Calculated properties

* Rb3ScP2 (Ibam): r2SCAN Fröhlich αe 1.90, large electron polaron binding energy 45.3 meV, dimensionless Fröhlich parameter α (holes) 2.62, binding energy of the large hole polaron 62.5 meV, high-frequency dielectric constant ε∞ used in the polaron model 5.01, static dielectric constant ε0 in the Fröhlich polaron model 10.6
* Ca3Co2O6 (C2/m): HSE06 theoretical minimum direct energy gap 3.91 eV; vs lab value: Ca3Co2O6 (R-3c): band gap 1.55 eV (film, 100 nm, optical absorption)
* Ba(N3)F (P63/mmc), window: 80 400: PBEsol Raman shift of the strongest line from 80 to 400 cm⁻¹ 122 cm⁻¹, absolute Raman efficiency of the dominant line in the 80–400 cm⁻¹ window 1462.7 10⁻⁹ per cm and steradian, differential Raman cross-section per unit volume summed over all non-LO lines between 80 and 400 cm⁻¹ 1494.6 10⁻⁹ per cm and steradian, Raman peak area ratio A(strongest, 80–400 cm⁻¹)/A(total above 50 cm⁻¹) for non-LO modes 91 %, highest Γ-point phonon frequency without LO–TO splitting 2206 cm⁻¹
* PdAl5 (I4/mcm): r2SCAN net spin moment 0.00 μB per atom